Ti₃BeN (Cmcm) by r2SCAN => V/N 12.5 A^3/atom
Cs₂Ta₃O₅Cl₇ (Amm2), spin-unpolarized by rev-vdW-DF2 => V/N 23.7 A^3/atom
Y₃NiAl₃Si₂ (P6̄2m) by PBE => V/N 18.9 A^3/atom
SrGe₃Br₆ (Cc) by r2SCAN+rVV10 => V/N 32.2 A^3/atom
Ba₂GaAl₃Si₄ (P4̄m2) by r2SCAN => V/N 22.9 A^3/atom
PoTe (P3₂21) by r2SCAN+rVV10 => V/N 35.8 A^3/atom
Cs4K2Ni2O7 (C2/m) by r2SCAN+rVV10 => V/N 20.4 A^3/atom
HP-Bi₂O₃ by PBE => V/N 16.9 A^3/atom; vs expt.: Bi2O3 (P-421c): volume 16.88 Å³/atom (diffraction)
Cr₃RhN (Pm3̄m) by LDA => V/N 10.4 A^3/atom
Sc₂Co₁₇ (R3̄m) by PBE => V/N 12.2 A^3/atom
As2Se2S (P1) by HSE06+D3 => V/N 24.1 A^3/atom
Mn2O3 (R-3) by r2SCAN+U => V/N 10.6 A^3/atom; vs expt.: Mn2O3 (Ia-3): volume 10.45 Å³/atom (diffraction)
V₂O₅ (P2₁) by r2SCAN => V/N 10.4 A^3/atom; vs expt.: V2O5 (Pmmn): volume 12.80 Å³/atom (292 K, diffraction)
Mg₂Ni₃Sn (P3̄m1) by r2SCAN => V/N 14.1 A^3/atom
Na₃Mn₂O₄ (C2) by r2SCAN => V/N 12.6 A^3/atom
LaCuSnS₃ (Pmmn) by PBEsol => V/N 21.8 A^3/atom
Rb₃Al₂(PO₄)₃ (Cmc2₁) by r2SCAN => V/N 16.3 A^3/atom
Ca₂Rh₃Si (R3̄m) by r2SCAN => V/N 17.1 A^3/atom
TlCdICl₂ (Pnma) by r2SCAN => V/N 30.4 A^3/atom
LiMnMoF₆ (P3̄1c) by r2SCAN => V/N 12.0 A^3/atom
Y4Pt3Ge4 (C2/m) by r2SCAN => V/N 19.8 A^3/atom
Co₂Mn₃O₈ (Pmn2₁) by r2SCAN => V/N 9.9 A^3/atom; vs expt.: volume 10.16 Å³/atom (diffraction)
CuCrZr2Se4 (P-3m1) by r2SCAN+rVV10 => V/N 19.2 A^3/atom
Ti7Mo2Al3 (I4/mmm) by r2SCAN => V/N 16.2 A^3/atom